Simulation summary

## monoclinic Mg$_7$Cu$_8$CdP$_8$ in Pm
HSE06 results
computed E$_{gap}$: 0.33 eV

## Na2Sn(OH)6 in R-3
r2SCAN+rVV10 results
shear modulus G: 24 GPa
E-modulus: 59 GPa

## rhombohedral PdTiF$_6$ in R$\bar{3}$
HSE06 results
computed lowest direct bandgap: 4.15 eV
computed E$_g$^SOC: 4.02 eV

## La2TbAu2As4 in P4/nmm
r2SCAN results
formation energy: -1.13 eV atom⁻¹

## orthorhombic LuBiO$_4$ in Cmmm
r2SCAN+rVV10 results
bulk modulus B: 163 GPa

## hexagonal KNbO$_2$ in P$\bar{6}$2m
r2SCAN results
formation energy: -2.22 eV atom⁻¹

## tetragonal strontium tin oxide in I4/mcm
r2SCANh results
computed E$_{gap}$: 3.50 eV
experiment: SrSnO3 (Pnma): band gap 3.9 eV (powder, 295 K, UV-Vis-NIR reflectance)

## trigonal NbW$_2$S$_5$Cl in P$\bar{3}$m1
HSE06+D3 results
formation energy: -1.06 eV atom⁻¹

## YSc15SnSi15O56 in C2
r2SCAN results
net magnetization: 0.00 Bohr magnetons per atom

## trigonal Bi$_6$Zn$_2$Te$_4$Se$_2$S$_5$ in P3m1
HSE06 results
computed lowest direct bandgap: 0.26 eV
computed E$_g$^SOC: 0.06 eV

## triclinic MoP$_2$S in P$\bar{1}$, (103) facet
r2SCAN results
γ$_{surf}$: 0.55 J/m^2

## KBa3BiZn2Ge3O14 in P21, element: O, face: (0 0 1)
r2SCAN results
surface V_O formation energy: 0.26 eV

## rhombohedral NaHgAs$_7$O$_{18}$ in R3m
r2SCAN+rVV10 results
average volume per atom: 11.3 Å^3/atom

## rhombohedral ordered NiGe$_{0.5}$Si$_{1.5}$ in R3m
r2SCAN results
average volume per atom: 13.6 Å^3/atom

## hexagonal RbHf$_5$Zr$_2$N$_8$ in P$\bar{6}$m2
r2SCAN results
shear modulus G: 125 GPa
E-modulus: 312 GPa

## hexagonal ZrVZn$_4$ in P6$_3$mc, (10$\bar{1}$3) facet
r2SCAN results
γ$_{surf}$: 1.75 J/m^2